Calculated properties

trigonal lead cadmium iodide Pb2CdI6 in P-31m, no. 162 was studied in HSE06+D3, where its lattice parameter a equals 7.827 Å, its c-axis lattice parameter equals 7.145 Å, its mass per unit volume equals 5.643 g/cm^3 and its mean distance to the closest neighbouring atom equals 3.071 Å.
rhombohedral lanthanum indium silver sulfide LaIn4AgS8 in R3m, no. 160 was studied in WC (remark: doubtful: it includes the strain energy of another functional's geometry), where its enthalpy of formation equals -0.77 eV/atom.
Within DD-r2SCANH, rhombohedral ordered Cd0.2Zn0.8O in R3m, no. 160 (under biaxial strain of +2% in the (0001) plane) is found to have a calculated minimum direct band gap of 2.255 eV.
Within HSE06, orthorhombic Ta-Fe-Ir-Rh compound Ta2Fe2Ir3Rh in Fmmm, no. 69 is found to have an enthalpy of formation of -0.64 eV/atom.
tetragonal sodium magnesium antimonide NaMgSb in P4/nmm, no. 129 was studied in PBEsol, where its mean atomic volume equals 27.1 Å^3/atom. Measurements on it find a volume of 27.57 Å³/atom (diffraction).
Within HISS, rhombohedral yttrium bismuth oxide Y6BiO12 in R-3, no. 148 ([0001] axis strained uniaxially by -2.4%) is found to have a density of states within about 0.4 eV of the Fermi energy of 0.430 states/eV per atom, an E_strain of 5.889 meV/atom and a uniaxial normal stress (compression negative) of -5.798 GPa.
Within PBEsol, AgInSn in Amm2 is found to have a mean atomic volume of 22.4 Å^3/atom.
rhombohedral AlSiTe in R-3m, no. 166 was studied in LDA, where its calculated bandgap equals 0.82 eV.